First-principles data

- tetragonal CoAgAl2 (#123), (110)-oriented surface, film thickness 4.0 Å: PET-OMat-S (machine-learned potential) surface formation energy 1.40 J m-2
- monoclinic Nb3MoS4Se4 (#6), neutral vacant Se site (site 2 of 4), periodic cell with 24 atoms: PBE+D3(BJ) (remark: doubtful) mean density of states in a window of roughly ±0.4 eV centred on E_F 0.556 states/eV per atom
- monoclinic aluminum niobate: PET-OMat-S (machine-learned potential) average volume per atom 12.2 Å^3/atom
- face-centered cubic palladium, (110)-oriented surface, film thickness 5.5 Å: GGA-PBEsol electron work function 5.08 eV; vs observed: work function 5.13 eV ((110) face, Experiment quoted from Yagi et al.)